Relaxed structures from a DFT study of Pd on Sr's site in SrTiO3 (Pm-3m)

They can include metastable forms and reference structures, such as a clean host or a free molecule. Learned potentials proposed many of the starting structures, and made any amorphous part.

A periodic cell (O36PdSr11Ti12), relaxed in r2SCAN with forces of up to 0.40 eV/Å left:
60
Lattice="3.9067 7.8133 3.9067 3.9067 3.9067 -7.8133 -3.9067 7.8133 -3.9067" pbc="T T T"
Ti 1.888 9.812 -9.814
Ti 1.874 13.631 -9.789
O 0.055 9.667 -9.657
O 2.01 11.721 -9.69
O 2.156 5.915 -7.811
O 2.034 9.741 -7.796
O -1.932 9.768 -7.818
Sr -0.008 11.708 -7.816
Sr 3.875 11.716 -7.821
O 2.042 13.698 -7.792
O -1.862 7.813 -5.908
O 0.022 9.764 -5.889
Ti 1.899 9.754 -5.913
O 1.934 11.722 -5.875
Ti 1.913 13.675 -5.89
O 1.982 15.627 -5.851
O 2.145 3.909 -5.797
Ti 1.937 5.905 -5.821
O 1.968 7.815 -5.849
Ti -2.029 9.731 -5.816
O 3.953 9.82 -5.778
O 3.964 13.626 -5.783
O 3.949 5.961 -5.712
O -1.864 5.824 -3.906
O 1.912 5.869 -3.91
Sr -0.071 7.823 -3.902
Sr 3.874 7.835 -3.888
O 6.034 9.72 -3.896
O -1.909 9.819 -3.899
O 1.925 9.761 -3.906
Sr -0.053 11.709 -3.926
Sr 3.557 11.723 -3.909
Pd 6.389 11.723 -3.903
O 1.942 13.675 -3.916
Sr 3.881 15.601 -3.907
O 0.047 2.053 -2.062
O -1.918 3.896 -1.964
O 2.019 3.924 -1.955
Ti 1.908 5.844 -1.97
O 3.924 5.894 -1.986
O 0.017 9.772 -1.951
Ti 1.891 9.752 -1.976
O 3.966 9.809 -1.992
O 0.035 13.589 -2.033
O 3.974 13.615 -2.037
O 0.027 5.856 -1.941
O 1.987 7.821 -1.944
Ti 5.855 9.715 -1.882
O -1.933 11.733 -1.944
O 1.974 11.709 -1.933
Ti 1.864 13.713 -1.927
Sr -0.008 3.894 -0.034
O 1.948 5.867 0.005
Sr 3.895 7.798 0.021
O 1.95 9.748 0
Sr -0.007 11.741 -0.033
Sr 3.877 11.729 -0.027
Ti 1.934 5.8 1.907
O 2.128 7.812 1.916
Ti 1.95 9.83 1.891

A periodic cell (O36PdSr11Ti12, charge +2), relaxed in r2SCAN with forces of up to 0.24 eV/Å left:
60
Lattice="3.9067 7.8133 3.9067 3.9067 3.9067 -7.8133 -3.9067 7.8133 -3.9067" pbc="T T T"
O 1.582 11.735 -9.91
Ti 1.953 9.723 -9.75
O 2.343 5.728 -7.804
Sr -0.011 7.855 -7.816
O -1.812 9.821 -7.845
O 1.831 9.842 -7.828
O 2.102 13.635 -7.832
Sr 0.014 11.722 -7.728
Pd 3.916 4.613 -7.111
O 2.329 3.92 -6.008
O 3.889 9.662 -5.951
O -0.008 13.574 -5.965
O -1.805 7.788 -5.935
O 1.818 7.787 -5.932
Ti -1.972 9.775 -5.906
O 5.722 11.71 -5.912
O 1.828 15.619 -5.864
O 3.911 17.327 -5.937
Ti 1.801 5.937 -5.782
O 3.905 5.957 -5.751
Ti 1.982 9.809 -5.831
Ti 5.9 9.828 -5.799
O 2.045 11.719 -5.845
Ti 2.014 13.684 -5.78
O -0.05 9.861 -5.677
O 3.942 13.77 -5.679
Sr -0.007 3.903 -3.853
O -1.815 5.768 -3.933
O 1.831 5.817 -3.935
Sr -0.057 7.824 -3.901
O -2.325 9.626 -3.904
O 2.077 9.727 -3.922
O 5.736 9.682 -3.925
Sr 3.95 11.698 -3.921
Sr 0.043 11.78 -3.91
O 1.847 13.662 -3.922
Sr 3.917 7.85 -3.844
O -0.018 9.599 -2.123
O 3.92 13.492 -2.119
O 2.099 7.818 -1.954
Ti 5.955 9.73 -1.981
Ti 2.036 9.817 -1.962
O -1.855 11.69 -2.01
O 1.819 11.691 -1.997
O -1.819 3.891 -1.879
O 1.819 3.892 -1.908
Ti 1.992 5.899 -1.894
O -0.048 6.06 -1.875
Ti -1.798 9.852 -1.865
O 3.946 9.945 -1.864
O -0.01 13.73 -1.908
Ti 1.879 13.728 -1.889
Sr 0.028 3.986 0.01
O 2.022 5.864 -0.01
Sr 0.054 7.799 0.045
Sr 3.938 7.796 0.005
O 1.813 9.788 -0.017
Sr 0.057 11.744 0.012
O 3.903 9.68 1.683
Ti 2.034 9.731 1.908

A periodic cell (O36PdSr11Ti12, charge -2), relaxed in r2SCAN with forces of up to 0.14 eV/Å left:
60
Lattice="3.9067 7.8133 3.9067 3.9067 3.9067 -7.8133 -3.9067 7.8133 -3.9067" pbc="T T T"
Ti 1.908 9.793 -9.806
Ti 1.905 13.663 -9.805
O 1.876 11.722 -9.662
O 1.967 5.963 -7.809
Sr 0.014 7.817 -7.819
O 1.88 9.728 -7.81
O -1.865 9.796 -7.807
Sr -0.011 11.712 -7.812
O 2.036 13.724 -7.806
Ti 1.963 5.836 -5.889
O -1.744 7.82 -5.929
O 3.904 9.603 -5.94
Ti -1.976 9.737 -5.851
Ti 1.954 9.759 -5.876
O 2.119 11.724 -5.892
O 5.642 11.724 -5.882
O 0 13.523 -5.942
Ti 1.958 13.69 -5.869
O 3.9 17.386 -5.883
O 2.049 3.911 -5.825
O 1.785 7.822 -5.812
Ti 5.884 9.79 -5.824
O 0.009 9.935 -5.791
Ti 5.886 13.654 -5.832
O 3.9 13.84 -5.782
O 1.786 15.629 -5.807
O 3.901 6.07 -5.732
Sr -0.001 3.912 -3.904
O -1.804 5.836 -3.906
O 1.864 5.858 -3.903
Sr 0 7.808 -3.912
Sr 3.894 7.827 -3.893
Pd -3.703 8.01 -3.858
O 5.718 9.698 -3.893
O -1.948 9.842 -3.908
O 2.041 9.807 -3.9
Sr -0.005 11.732 -3.899
Sr 3.906 11.726 -3.906
O 1.869 13.638 -3.902
O -1.808 3.915 -1.983
Ti 1.937 5.852 -1.954
O 2.106 7.819 -1.964
O 0.007 9.625 -2.025
Ti 5.874 9.798 -1.97
O -1.796 11.729 -1.961
O 3.902 13.528 -2.034
O 1.812 3.918 -1.949
O 0.004 6.004 -1.865
Ti 1.938 9.782 -1.946
O 3.901 9.912 -1.852
O 1.801 11.725 -1.921
Ti 1.932 13.71 -1.929
O -0.002 13.797 -1.9
Sr -0.005 3.919 -0.018
O 2.035 5.879 0.003
Sr -0.012 7.829 -0.018
Sr 3.9 7.816 0.001
O 1.86 9.748 0.008
Sr -0.008 11.721 -0.009
O 3.905 9.689 1.825

A periodic cell (O36PdSr11Ti12, charge -1, atomic moments summing to 1 μB), relaxed in r2SCAN with forces of up to 0.13 eV/Å left:
60
Lattice="3.9067 7.8133 3.9067 3.9067 3.9067 -7.8133 -3.9067 7.8133 -3.9067" pbc="T T T"
O 1.752 11.718 -9.773
Ti 1.927 13.719 -9.743
O 1.982 5.953 -7.809
Sr 0.013 7.808 -7.82
O -1.884 9.817 -7.81
O 1.871 9.755 -7.818
Sr -0.001 11.722 -7.822
Sr 3.9 11.73 -7.811
O 2.045 13.701 -7.819
O 2.09 3.911 -5.867
Ti 1.958 5.848 -5.879
O -1.739 7.813 -5.943
O 3.903 9.603 -5.938
Ti -1.956 9.753 -5.888
Ti 1.958 9.762 -5.869
O 2.108 11.726 -5.887
O 5.644 11.725 -5.863
O -0.005 13.525 -5.944
O 3.901 17.368 -5.901
O 1.764 7.83 -5.821
O -0.01 9.948 -5.786
Ti 5.882 13.65 -5.835
Ti 1.955 13.683 -5.843
O 3.904 13.838 -5.795
O 1.788 15.624 -5.818
O 3.893 6.109 -5.708
O -1.808 5.821 -3.913
O 1.847 5.838 -3.897
Sr -0.013 7.814 -3.904
Sr 3.879 7.845 -3.872
O 5.742 9.689 -3.903
O -2.03 9.755 -3.914
O 2.023 9.8 -3.904
Sr 0.003 11.737 -3.909
Sr 3.906 11.722 -3.905
O 1.872 13.632 -3.909
Pd -3.542 8.098 -3.728
O -1.79 3.912 -1.978
Ti -1.979 5.849 -1.978
Ti 1.933 5.861 -1.956
O 2.099 7.822 -1.971
O -0.012 9.611 -2.022
Ti 5.885 9.796 -1.991
O -1.784 11.724 -1.991
O 3.909 13.509 -2.036
O 1.785 3.914 -1.92
O -0.009 6.032 -1.854
Ti 1.942 9.785 -1.948
O 3.906 9.915 -1.881
O 1.791 11.719 -1.933
Ti 1.935 13.705 -1.929
O 0.003 13.808 -1.897
Sr 0 3.909 -0.004
O 2.033 5.892 0.008
Sr 3.906 7.816 -0.001
O 1.873 9.749 0.005
Sr 0.008 11.732 -0.004
Sr 3.906 11.718 -0.009
O 3.9 9.618 1.868
Ti 1.985 5.905 1.976

A periodic cell (O36PdSr11Ti12, charge +1, atomic moments summing to 0.9 μB), relaxed in r2SCAN with forces of up to 0.48 eV/Å left:
60
Lattice="3.9067 7.8133 3.9067 3.9067 3.9067 -7.8133 -3.9067 7.8133 -3.9067" pbc="T T T"
O 1.586 11.717 -9.903
Ti 1.953 9.737 -9.751
O 2.328 5.743 -7.82
Sr -0.004 7.851 -7.811
O -1.809 9.825 -7.846
O 1.826 9.831 -7.823
Sr 0.017 11.732 -7.759
O 2.137 13.639 -7.817
Pd 3.911 4.563 -7.164
O 2.313 3.908 -6.006
O 3.887 9.651 -5.951
O -0.013 13.563 -5.976
O -1.787 7.786 -5.948
O 1.777 7.806 -5.922
Ti -1.971 9.77 -5.889
O 2.052 11.721 -5.855
O 5.712 11.703 -5.919
O 1.82 15.615 -5.857
O 3.911 17.296 -5.94
Ti 1.867 5.94 -5.777
Ti 1.978 9.806 -5.833
Ti 5.914 9.821 -5.801
Ti 2.018 13.687 -5.786
O -0.055 9.889 -5.675
O 3.943 13.778 -5.675
O 3.904 6.074 -5.627
Sr -0.004 3.901 -3.867
O -1.801 5.765 -3.933
O 1.786 5.811 -3.92
Sr -0.068 7.821 -3.899
O -2.319 9.628 -3.919
O 2.068 9.737 -3.921
O 5.737 9.673 -3.929
Sr 3.962 11.709 -3.908
Sr 0.048 11.775 -3.9
O 1.849 13.656 -3.922
Sr 3.916 7.849 -3.841
O -0.039 9.598 -2.131
O 3.946 13.493 -2.122
O 2.088 7.815 -1.964
Ti 5.96 9.744 -1.971
Ti 2.015 9.806 -1.952
O -1.811 11.701 -2.03
O 1.817 11.691 -1.99
O -1.81 3.888 -1.895
O 1.812 3.896 -1.908
Ti 1.981 5.888 -1.9
O -0.05 6.06 -1.852
Ti -1.858 9.85 -1.863
O 3.934 9.934 -1.864
O 0.005 13.741 -1.911
Ti 1.907 13.724 -1.893
Sr 0.029 3.963 0.028
O 2.031 5.87 -0.013
Sr 0.046 7.811 0.036
Sr 3.939 7.792 -0.005
O 1.798 9.78 -0.021
Sr 0.052 11.729 -0.003
O 3.904 9.678 1.65
Ti 2.044 9.731 1.927

A periodic cell (O36PdSr11Ti12, charge -1, atomic moments summing to 1 μB), relaxed in r2SCAN with forces of up to 0.23 eV/Å left:
60
Lattice="3.9067 7.8133 3.9067 3.9067 3.9067 -7.8133 -3.9067 7.8133 -3.9067" pbc="T T T"
O 1.862 11.714 -9.68
Sr -0.003 11.694 -7.853
O 1.937 5.993 -7.849
O 1.929 9.677 -7.835
O 2.009 13.761 -7.838
O 2.204 3.911 -6.009
O -1.717 7.815 -5.985
O 3.923 9.561 -5.954
Ti 1.958 5.827 -5.918
Ti -1.999 9.709 -5.856
Ti 1.919 9.738 -5.908
Ti 5.821 9.713 -5.892
O 0.021 9.923 -5.86
O 2.146 11.713 -5.934
O 5.621 11.727 -5.887
O 0.016 13.497 -5.943
Ti 1.946 13.644 -5.903
Ti 5.857 13.618 -5.86
O 3.9 13.854 -5.85
O 3.922 17.342 -5.877
O 3.931 6.078 -5.828
O 1.796 7.803 -5.794
O 1.775 15.622 -5.785
Sr 0.004 11.688 -3.962
O 2.006 2.051 -3.939
O 1.922 5.745 -3.941
O -1.806 5.864 -3.921
Sr -0.024 7.785 -3.934
Sr 3.876 7.784 -3.923
O 5.745 9.614 -3.925
O -1.928 9.735 -3.934
O 2.027 9.822 -3.932
Pd 7.428 11.318 -3.938
Sr 3.894 11.696 -3.93
O 1.891 13.597 -3.916
Sr 3.917 15.606 -3.936
O -1.735 11.726 -2.051
O -1.776 3.903 -2.038
Ti -2 5.828 -2.018
Ti 1.94 5.827 -1.987
O 2.127 7.805 -2.03
O 0.019 9.598 -2.016
Ti -2.012 9.702 -2.016
Ti 5.833 9.724 -1.958
Ti 1.924 9.763 -1.975
O 3.933 13.471 -2.027
Ti 1.937 13.688 -1.964
O 1.82 3.894 -1.904
O 0.037 5.997 -1.911
O 3.924 9.959 -1.92
O 1.777 11.727 -1.931
O 0.025 13.906 -1.857
Sr -0.026 3.861 -0.054
O 2.063 5.907 -0.012
Sr -0.027 7.791 -0.041
Sr 3.89 7.788 0.002
O 1.908 9.708 -0.029
Sr -0.006 11.695 -0.04
Sr 3.877 11.699 -0.001
O 3.918 9.632 1.856

A periodic cell (O36PdSr11Ti12, charge -1, atomic moments summing to 1 μB), relaxed in r2SCAN with forces of up to 0.23 eV/Å left:
60
Lattice="3.9067 7.8133 3.9067 3.9067 3.9067 -7.8133 -3.9067 7.8133 -3.9067" pbc="T T T"
Ti 1.95 9.787 -9.729
O 0.03 9.927 -9.738
Ti 1.943 13.644 -9.72
O 1.827 7.785 -9.583
Sr 3.92 7.765 -7.761
O 1.95 9.848 -7.767
O 1.971 13.542 -7.763
Sr 3.918 15.638 -7.756
Sr -0.001 7.791 -7.748
Sr 0.005 11.695 -7.727
Sr 3.912 11.697 -7.734
Pd 3.555 3.883 -7.394
O 2.108 7.772 -5.945
O 2.114 15.624 -5.943
O 3.932 5.66 -5.811
Ti 1.927 5.809 -5.77
O 0.025 5.998 -5.842
O 0.023 9.619 -5.811
Ti -1.978 9.69 -5.758
Ti 1.958 9.73 -5.802
O 3.916 9.848 -5.809
Ti 5.885 9.784 -5.784
O 3.923 13.541 -5.796
Ti 5.886 13.634 -5.786
Ti 1.966 13.668 -5.8
O -2.019 7.793 -5.744
O 5.728 7.788 -5.674
O 1.861 11.699 -5.713
O 1.705 3.884 -5.562
O 1.968 6.003 -3.862
Sr -0.012 7.792 -3.853
O 1.968 9.616 -3.857
O -1.892 9.904 -3.862
O 5.878 9.914 -3.87
Sr 0.023 11.69 -3.867
Sr 3.899 11.702 -3.856
O 5.899 13.478 -3.871
O 1.963 13.771 -3.868
O 1.997 17.411 -3.872
Sr -0.041 3.878 -3.794
Sr 3.91 7.789 -3.833
O 0.023 2.079 -1.961
O 2.099 3.886 -2.047
O 2.122 11.708 -2.031
O 0.018 13.483 -1.952
O 0.023 5.688 -1.891
Ti 1.951 5.803 -1.871
O 3.925 5.976 -1.902
O -1.698 7.792 -1.941
O 3.925 9.584 -1.912
Ti 1.933 9.735 -1.874
Ti 5.838 9.77 -1.86
O 0.02 9.914 -1.904
Ti 1.924 13.659 -1.866
O 1.819 7.796 -1.77
O 1.973 5.674 0.043
O 1.957 9.896 0.042
O 2.03 13.504 0.041
Sr 3.913 7.788 0.068
O 2.019 7.786 1.771

A periodic cell (O36PdSr11Ti12, charge -2), relaxed in r2SCAN with forces of up to 0.13 eV/Å left:
60
Lattice="3.9067 7.8133 3.9067 3.9067 3.9067 -7.8133 -3.9067 7.8133 -3.9067" pbc="T T T"
O 1.987 11.723 -9.634
O -1.817 9.871 -7.86
Sr 0.008 11.711 -7.852
O 2.103 13.794 -7.86
O 2.038 6.015 -7.845
O 1.81 9.662 -7.846
O 3.889 9.736 -6.041
O 1.965 11.727 -6.023
O 3.895 17.518 -5.976
Ti 1.979 5.828 -5.895
Ti -1.979 9.735 -5.86
Ti 1.959 9.76 -5.882
O 5.736 11.727 -5.904
Ti 1.975 13.679 -5.883
O 1.907 7.824 -5.787
O 3.89 13.709 -5.751
O 1.906 15.634 -5.805
O 3.889 5.928 -5.686
O -0.012 9.803 -5.746
O 1.796 13.569 -3.972
O 1.78 5.794 -3.943
O -1.775 5.92 -3.949
Sr 0.001 7.821 -3.929
Sr 3.893 7.824 -3.918
O -2.104 9.687 -3.948
O 5.68 9.654 -3.946
O 2.093 9.879 -3.949
Sr -0.011 11.72 -3.923
Sr 3.918 11.73 -3.917
Sr 3.927 15.622 -3.945
O 3.891 5.848 -2.157
O -0.014 9.767 -2.16
O 2.035 15.633 -2.195
O 1.944 7.822 -2.088
O 3.891 13.661 -2.142
Ti 1.953 5.849 -1.971
Ti -1.97 5.882 -1.995
Ti -1.982 9.749 -1.993
Ti 1.95 9.787 -1.958
Ti 5.9 9.794 -1.977
O 5.795 11.731 -2.025
Ti 1.948 13.716 -1.953
O 1.933 3.913 -1.899
O 1.94 11.73 -1.909
O -0.008 13.633 -1.927
O -0.014 5.867 -1.839
O 3.887 9.771 -1.846
O 2.084 5.95 -0.056
O 1.774 9.702 -0.052
Sr 0.015 3.919 -0.014
Sr 0.006 7.811 -0.023
Sr 3.918 7.815 -0.04
Sr 0.015 11.728 -0.02
Sr 3.906 11.731 -0.041
O 3.893 9.825 1.672
O 1.949 3.91 1.811
O 1.953 11.732 1.818
Ti 1.987 5.883 1.978
Ti 2 9.742 1.969
Pd 3.928 7.911 3.53

A periodic cell (O36PdSr11Ti12, charge -2), relaxed in r2SCAN with forces of up to 0.13 eV/Å left:
60
Lattice="3.9067 7.8133 3.9067 3.9067 3.9067 -7.8133 -3.9067 7.8133 -3.9067" pbc="T T T"
O 2.01 11.721 -9.688
O 1.905 5.917 -7.814
O 1.959 9.74 -7.815
Sr -0.003 11.718 -7.834
O 1.964 13.701 -7.815
O 5.763 11.719 -5.952
Ti 1.971 5.831 -5.881
Ti -1.974 9.737 -5.853
O 3.903 9.733 -5.861
O 0.009 9.797 -5.87
Ti 1.96 9.756 -5.874
O 1.977 11.719 -5.893
O 0.001 13.666 -5.866
Ti 1.969 13.682 -5.868
O 3.906 13.703 -5.866
O 3.9 5.922 -5.797
O 1.919 7.814 -5.847
O 1.933 15.626 -5.839
O 3.904 17.521 -5.808
O 1.956 1.969 -3.918
O -1.911 5.828 -3.914
O 1.938 5.867 -3.904
Sr -0.004 7.809 -3.912
Sr 3.906 7.813 -3.912
O 5.809 9.707 -3.908
O -1.913 9.799 -3.916
O 1.952 9.777 -3.913
Sr 0.003 11.717 -3.915
Sr 3.911 11.722 -3.905
O 1.968 13.64 -3.925
Sr 3.919 15.625 -3.924
O 2.046 15.627 -2.064
O 1.963 3.908 -1.965
Ti 1.944 5.846 -1.952
Ti -1.983 5.881 -1.986
O -0.002 5.853 -1.96
O 1.951 7.814 -1.953
Ti -1.988 9.748 -1.987
O -0.001 9.775 -1.964
O 3.9 9.756 -1.951
Ti 5.887 9.797 -1.968
O -1.949 11.715 -1.969
O 1.971 11.719 -1.957
O 0.003 13.613 -2.045
O 3.909 13.66 -1.957
Ti 1.948 9.78 -1.949
O 5.801 11.72 -1.905
Ti 1.937 13.702 -1.941
Sr 0.004 3.91 0.004
O 1.94 5.846 -0.014
Sr 0 7.811 -0.01
Sr 3.916 7.817 -0.022
O 1.938 9.777 -0.014
Sr -0.001 11.716 -0.005
Sr 3.903 11.722 -0.004
O 3.909 9.829 1.861
O 1.96 11.724 1.938
Ti 1.988 5.879 1.985
Ti 1.987 9.742 1.98
Pd 3.925 7.807 3.57

A periodic cell (O36PdSr11Ti12, charge -1, atomic moments summing to 1 μB), relaxed in r2SCAN with forces of up to 0.18 eV/Å left:
60
Lattice="3.9067 7.8133 3.9067 3.9067 3.9067 -7.8133 -3.9067 7.8133 -3.9067" pbc="T T T"
Ti 1.945 9.787 -9.771
O 1.771 11.708 -9.771
Ti 1.946 13.716 -9.73
O 2.132 5.866 -7.827
Sr 0.029 7.825 -7.809
O -1.814 9.803 -7.832
O 1.846 9.764 -7.817
Sr 0.02 11.722 -7.786
O 2.116 13.677 -7.82
Pd 3.914 4.292 -7.427
O 3.895 9.638 -5.955
O -0.01 13.556 -5.987
O 2.13 3.895 -5.903
O -1.782 7.798 -5.948
O 1.779 7.813 -5.865
O 2.065 11.72 -5.89
O 5.699 11.711 -5.906
O 3.911 17.341 -5.926
Ti 1.993 5.896 -5.815
Ti -1.958 9.748 -5.836
Ti 1.984 9.784 -5.841
Ti 2.002 13.697 -5.82
O 1.813 15.615 -5.842
O -0.022 9.899 -5.73
O 3.916 13.79 -5.723
O 3.9 6.124 -5.593
Sr 0.009 3.9 -3.889
O -1.792 5.812 -3.927
O 1.792 5.827 -3.913
Sr -0.024 7.821 -3.893
O -2.143 9.717 -3.93
O 5.736 9.692 -3.92
O 2.061 9.774 -3.916
Sr 0.025 11.739 -3.895
Sr 3.951 11.728 -3.893
O 1.842 13.64 -3.92
Sr 3.918 7.865 -3.832
O -0.033 9.639 -2.106
O 3.933 13.528 -2.092
O -1.813 3.895 -1.955
O 2.063 7.811 -1.98
O -1.809 11.715 -2.013
O 1.824 11.707 -1.963
O 1.823 3.905 -1.936
Ti 1.97 5.859 -1.918
Ti 1.969 9.787 -1.923
Ti 5.932 9.791 -1.942
O 3.905 9.892 -1.854
O 0.013 13.743 -1.909
Ti 1.968 13.706 -1.914
O -0.019 6.003 -1.841
Sr 0.027 3.933 0.019
O 2.048 5.872 -0.011
Sr 0.022 7.824 0.009
Sr 3.928 7.804 0.003
O 1.796 9.764 -0.017
Sr 0.032 11.727 0.004
O 3.908 9.687 1.701
Ti 2.021 5.91 2.01
Ti 2.029 9.759 1.986

A periodic cell (O78PdSr25Ti26), relaxed in r2SCAN:
130
Lattice="11.72 3.9067 0 0 11.72 -3.9067 3.9067 0 11.72" pbc="T T T"
Ti 1.862 9.791 -1.999
O 3.911 9.775 -1.976
Ti 5.808 9.77 -1.951
Ti 9.722 9.769 -1.95
O 7.834 13.754 -2.033
O 1.975 7.806 -1.949
O 7.808 9.766 -1.95
O 11.707 9.761 -1.931
O 1.955 11.718 -1.89
O 5.901 11.722 -1.944
O 9.715 11.723 -1.949
Ti 9.735 13.63 -1.901
O 11.732 13.551 -1.808
O 1.97 2.005 0.002
Sr 3.827 3.897 -0.003
Sr 7.432 3.896 0.001
Pd 10.237 3.91 0.005
O 1.978 5.863 0.004
O 5.774 5.866 -0.007
O 9.95 5.916 0.003
Sr 3.869 7.823 -0.017
Sr 7.763 7.823 -0.003
Sr 11.712 7.804 -0.006
O 2.016 9.761 0.015
O 5.828 9.752 0
O 9.764 9.76 -0.002
Sr 3.881 11.707 -0.003
Sr 7.764 11.714 0.016
Sr 11.721 11.694 0.01
O 9.689 13.678 -0.001
O 7.828 5.765 1.849
Ti 1.858 1.909 1.913
Ti 1.931 9.749 1.906
O 11.709 9.714 1.942
O 7.81 9.808 1.925
Ti 9.734 9.795 1.949
O 5.835 11.717 1.944
O 9.788 11.72 1.947
O 11.705 13.689 1.889
O 3.899 1.904 1.969
Ti 5.775 1.933 1.974
O 2.019 3.915 1.961
O 5.782 3.906 1.958
O 9.943 3.911 2.01
Ti 1.927 5.832 1.961
O 3.903 5.919 2
Ti 5.814 5.875 1.965
Ti 9.733 5.924 2.008
O 1.906 7.811 1.967
O 5.914 7.806 1.95
O 9.682 7.811 1.953
O 3.898 9.732 2.013
Ti 5.838 9.776 1.977
O 7.812 13.663 1.974
Ti 9.75 13.688 1.967
O 11.73 6.001 2.095
O 5.875 1.948 3.903
O 2 1.962 3.923
Sr 3.879 3.894 3.898
Sr 7.759 3.902 3.916
Sr 11.716 3.902 3.884
O 5.919 5.865 3.896
O 9.669 5.857 3.906
Sr 3.893 7.798 3.891
Sr 11.706 7.836 3.928
Sr 7.772 7.857 3.943
O 5.912 9.76 3.897
O 9.76 9.764 3.898
O 13.639 9.765 3.914
Sr 3.898 11.716 3.91
Sr 7.77 11.721 3.918
Sr 11.691 11.698 3.896
O 9.81 13.667 3.904
O 13.586 13.673 3.911
O 3.918 9.63 5.725
O 5.838 3.906 5.837
Ti 13.658 5.841 5.811
O 3.899 5.897 5.819
O 11.703 5.867 5.79
O 5.851 11.723 5.798
O 9.824 11.726 5.844
Ti 13.643 13.614 5.795
O 3.896 1.95 5.905
Ti 5.84 1.967 5.891
O 9.767 3.905 5.862
O 13.674 3.904 5.875
O 7.812 5.828 5.926
Ti 5.848 5.891 5.864
Ti 9.745 5.86 5.877
O 5.916 7.806 5.852
O 9.737 7.81 5.858
O 13.681 7.814 5.881
O 11.715 9.731 5.873
Ti 13.645 9.742 5.863
Ti 5.768 9.813 5.888
O 7.819 9.807 5.871
Ti 9.719 9.768 5.866
O 13.602 11.72 5.867
Ti 9.691 13.655 5.858
O 11.742 13.763 5.948
O 5.889 1.968 7.803
Sr 3.906 3.935 7.788
Sr 7.767 3.9 7.831
Sr 11.689 3.899 7.807
O 5.806 5.854 7.807
O 9.84 5.863 7.814
O 13.576 5.857 7.819
Sr 3.9 7.829 7.808
Sr 7.771 7.835 7.812
Sr 11.684 7.836 7.794
O 5.866 9.713 7.811
O 9.769 9.778 7.811
O 13.689 9.778 7.819
Sr 7.724 11.717 7.812
Sr 11.664 11.718 7.81
O 13.852 13.622 7.818
O 3.913 2.092 9.63
O 7.81 1.906 9.742
O 9.701 3.905 9.749
O 13.856 3.91 9.718
O 7.814 5.893 9.702
Ti 13.648 5.908 9.701
Ti 5.761 1.93 9.79
O 5.91 3.918 9.768
Ti 5.828 5.866 9.763
Ti 9.716 5.872 9.756
O 9.798 7.807 9.755
O 13.614 7.814 9.764
O 11.738 5.779 9.87
O 9.703 1.933 11.717

A periodic cell (O78PdSr25Ti26, charge +2), relaxed in r2SCAN:
130
Lattice="11.72 3.9067 0 0 11.72 -3.9067 3.9067 0 11.72" pbc="T T T"
O 5.975 13.692 -3.9
O 1.545 11.736 -2.088
Ti 1.917 9.72 -1.955
O 7.791 9.65 -2.012
O 9.576 11.727 -1.952
O 6.031 11.75 -1.951
O 11.703 13.394 -1.994
Ti 9.823 13.615 -1.972
O 2.104 7.824 -1.927
O 5.722 7.834 -1.946
Ti 9.755 9.749 -1.94
Ti 5.838 9.809 -1.938
O 11.706 9.895 -1.874
O 3.859 10.008 -1.9
O 7.827 13.921 -1.851
O 1.555 1.821 0.012
Sr 7.848 3.872 -0.048
Sr 3.94 3.954 -0.03
O 10.133 5.719 0.008
O 2.034 5.858 0.008
O 5.717 5.867 0.006
Sr 3.894 7.84 0.011
Sr 7.746 7.895 -0.008
Sr 11.711 7.883 -0.012
O 1.875 9.843 -0.019
O 5.886 9.782 -0.004
O 9.695 9.784 0.006
Sr 7.805 11.72 0.011
Sr 11.707 11.725 0.017
O 9.831 13.731 -0.02
Sr 3.945 11.694 0.073
Pd 11.709 4.629 0.721
O 3.881 1.749 1.767
O 10.147 3.921 1.821
O 7.811 5.649 1.773
O 7.797 13.59 1.832
Ti 5.94 1.979 1.944
O 2.093 3.875 1.916
O 1.821 7.807 1.915
O 5.987 7.795 1.943
O 9.616 7.777 1.908
O 11.711 9.626 1.893
O 3.89 9.658 1.894
O 9.856 11.72 1.946
Ti 2.107 2.027 2.035
O 5.662 3.903 1.964
Ti 1.917 5.915 1.963
Ti 5.785 5.863 1.971
Ti 9.594 5.933 2.041
Ti 1.935 9.794 1.988
Ti 5.845 9.762 1.999
Ti 9.742 9.824 1.961
O 7.808 9.861 2.005
O 2.008 11.721 1.995
O 5.763 11.715 1.979
Ti 9.743 13.706 1.958
O 11.693 13.751 2.031
O 3.894 5.993 2.065
O 11.706 5.983 2.068
O 2.097 1.892 3.883
O 5.715 1.95 3.904
O 5.982 5.849 3.901
O 9.608 5.81 3.881
Sr 3.886 7.842 3.947
O 5.788 9.732 3.9
O 9.816 9.752 3.893
O 13.583 9.754 3.894
Sr 3.898 11.678 3.922
Sr 7.794 11.72 3.903
Sr 11.704 11.753 3.934
O 13.717 13.626 3.894
O 9.608 13.669 3.915
Sr 7.76 3.903 3.994
Sr 11.713 3.891 3.978
Sr 3.925 3.961 3.971
Sr 7.743 7.878 3.977
Sr 11.697 7.904 3.993
O 11.706 5.803 5.692
O 3.9 5.809 5.777
O 9.802 7.804 5.834
O 13.61 7.799 5.819
O 7.796 9.711 5.796
O 5.927 11.708 5.788
O 11.687 13.609 5.756
Ti 5.841 1.959 5.855
O 5.903 3.898 5.862
O 9.687 3.91 5.888
Ti 5.855 5.896 5.881
Ti 9.765 5.88 5.928
Ti 13.656 5.886 5.908
O 5.803 7.798 5.855
O 3.881 9.76 5.874
Ti 5.795 9.816 5.925
Ti 9.718 9.785 5.874
O 11.702 9.802 5.921
Ti 13.654 9.802 5.867
O 9.678 11.723 5.857
O 13.695 11.701 5.859
Ti 9.758 13.684 5.873
Ti 13.685 13.714 5.904
O 3.886 2.007 6.009
O 7.815 5.906 5.991
O 6.014 1.975 7.82
Sr 3.906 3.941 7.804
Sr 7.8 3.912 7.831
Sr 11.698 3.889 7.827
O 5.754 5.849 7.829
O 9.925 5.886 7.823
O 13.462 5.902 7.812
Sr 3.895 7.803 7.791
Sr 7.805 7.819 7.828
Sr 11.699 7.852 7.832
O 5.936 9.703 7.804
O 13.729 9.731 7.821
O 9.68 9.771 7.812
Sr 7.771 11.688 7.769
Sr 11.703 11.703 7.788
O 13.529 13.618 7.799
O 3.881 1.919 9.475
Ti 5.818 1.931 9.712
O 13.553 3.898 9.68
O 7.809 5.764 9.658
Ti 13.715 5.838 9.733
O 5.755 3.896 9.827
O 9.822 3.919 9.758
Ti 5.87 5.846 9.779
Ti 9.78 5.882 9.812
O 13.75 7.801 9.838
O 7.75 2.023 9.979
O 11.738 5.955 9.992
